First-principles data

Within DFT-PBE, antifluorite Li₂Te (+1.2% uniaxial strain parallel to [111]) is found to have a hole effective mass m_h* harmonically averaged over directions of 0.475 m0, an energy relative to the unstrained structure of 0.444 meV/atom and a σ (uniaxial, tension positive) of 0.587 GPa. Within WC, trigonal Al₂CaC₂ (P3̄m1) is found to have a hole effective mass m_h* harmonically averaged over directions of 0.475 m0. Within DFT-PBEsol, wurtzite ZnS (P63mc) (at 7.5 GPa) is found to have a hole effective mass m_h* harmonically averaged over directions of 0.442 m0, an isotropic shear modulus μ (Hill approximation) of 31.96 GPa, a polycrystalline Young's modulus (Hill) of 87.46 GPa, a c11 of 154.8 GPa and a c12 of 93.39 GPa. Measurements on ZnS (P63mc) at ambient pressure find a hole mass of 1.4 m_e (along c, top), a shear modulus of 33.3 GPa (single crystal), a Young's modulus of 87.3 GPa (single crystal), a C11 of 131.2 GPa and a C12 of 59 GPa (single crystal, ultrasonic). Within revPBE+D3(BJ), 3C-SiC (F4̄3m) (+1% uniaxial strain parallel to [110]) is found to have a hole effective mass m_h* harmonically averaged over directions of 0.501 m0, an energy relative to the unstrained structure of 1.440 meV/atom and a σ (uniaxial, tension positive) of 4.588 GPa. Experimentally, unstrained SiC (3C, F-43m) has a hole mass of 0.45 m_e. cubic Ga₃BP₄ (P4̄3m) was studied in PBE+D3, where its hole effective mass m_h* harmonically averaged over directions equals 0.312 m0. Within DFT (LDA), marcasite-type OsP₂ (remark: doubtful) is found to have a hole effective mass m_h* harmonically averaged over directions of 1.169 m0. ZB GaAs was studied in WC, where its hole effective mass m_h* harmonically averaged over directions equals 0.057 m0. As measured, it has a hole mass of 0.45 m_e (300 K). Within optB86b-vdW, tetragonal ordered ZnS₀.₅Te₀.₅ (P4̄m2) (+3.6% equibiaxial strain in (001)) is found to have a hole effective mass m_h* harmonically averaged over directions of 0.245 m0. Within DFT-PBEsol, tetragonal HgZn₂SeTe₂ (I4̄m2) (remark: doubtful: the gap is so narrow that the bands may be inverted) is found to have a hole effective mass m_h* harmonically averaged over directions of 0.064 m0. Within PW91, zinc blende AlP is found to have a hole effective mass m_h* harmonically averaged over directions of 0.354 m0. zinc-blende SiGe (F-43m) (-1.5% biaxial strain in the (001) plane) was studied in GFN1-xTB (tight binding) (remark: doubtful: the gap is so narrow that the bands may be inverted), where its hole effective mass m_h* harmonically averaged over directions equals 0.214 m0. Within DFT-PBEsol, tetragonal ZnMg₂O₃ (I4/mmm) (+2.25% equibiaxial strain in (001)) is found to have a hole effective mass m_h* harmonically averaged over directions of 0.891 m0, an isotropic shear modulus μ (Hill approximation) of 94.94 GPa, a polycrystalline Young's modulus (Hill) of 234.4 GPa, a c11 of 261.9 GPa and a c12 of 39.27 GPa. Within PW91+SOC, tetragonal Al₃P₂Sb (I4̄m2) is found to have a hole effective mass m_h* harmonically averaged over directions of 0.266 m0. tetragonal RbN₃ (P4/mmm) was studied in DFT-PBEsol, where its hole effective mass m_h* harmonically averaged over directions equals 2.097 m0, its isotropic shear modulus μ (Hill approximation) equals 5.61 GPa, its polycrystalline Young's modulus (Hill) equals 15.42 GPa, its c11 equals 33.55 GPa and its c12 equals 6.95 GPa. InAl3As4 (P-43m) was studied in DFT (LDA), where its hole effective mass m_h* harmonically averaged over directions equals 0.215 m0. Within DFT-PBEsol, tetragonal ordered Ge₀.₅Si₀.₅C (P4̄m2) is found to have a hole effective mass m_h* harmonically averaged over directions of 0.408 m0. Within DFT-PBEsol, tetragonal Al₂InN₃ (I4̄m2) (-1.5% equibiaxial strain in (001)) (remark: doubtful) is found to have a hole effective mass m_h* harmonically averaged over directions of 0.500 m0. rhombohedral ordered Ga₀.₅Al₀.₅N (R3̄m) (at the lattice parameters of InAlN₂) was studied in DFT (LDA), where its hole effective mass m_h* harmonically averaged over directions equals 0.870 m0. c-BN (-0.5% equibiaxial strain in (111)) was studied in DFT-r2SCAN, where its hole effective mass m_h* harmonically averaged over directions equals 0.502 m0, its energy relative to the unstrained structure equals 1.151 meV/atom and its average in-plane normal stress (+ tensile, − compressive) equals -5.544 GPa. zincite (ZnO) (-0.75% equibiaxial strain in (0001)) was studied in DFT (LDA), where its hole effective mass m_h* harmonically averaged over directions equals 0.456 m0, its energy relative to the unstrained structure equals 1.015 meV/atom and its average in-plane normal stress (+ tensile, − compressive) equals -1.808 GPa. Experimentally, unstrained ZnO (wurtzite, P63mc) has a hole mass of 0.59 m_e. Within DFT-r2SCAN, α-AlLiO₂ (R3̄m) (+1.6% equibiaxial strain in (112̄0)) (remark: doubtful) is found to have a hole effective mass m_h* harmonically averaged over directions of 1.718 m0. Within DFT-PBEsol, tetragonal ScLuP₂O₈ (I4̄m2) is found to have a hole effective mass m_h* harmonically averaged over directions of 2.742 m0, an isotropic shear modulus μ (Hill approximation) of 76.86 GPa, a polycrystalline Young's modulus (Hill) of 198.8 GPa, a highest Gamma-point phonon wavenumber of the calculated cell of 1075 cm^-1, a mixing energy relative to LuPO₄ and ScPO₄ in the I41/amd structure of 9.564 meV/atom and a VRH Poisson's ratio of 0.293. Within DFT-r2SCAN, rhombohedral CaCN₂ (R3̄m) (+1.6% (0001) biaxial strain, out-of-plane dimension fixed) is found to have a hole effective mass m_h* harmonically averaged over directions of 0.896 m0, an energy relative to the unstrained structure of 2.654 meV/atom and an average in-plane normal stress (+ tensile, − compressive) of 2.137 GPa. wurtzite GeC (P63mc) (at 4.5 GPa) was studied in TPSS, where its hole effective mass m_h* harmonically averaged over directions equals 0.466 m0.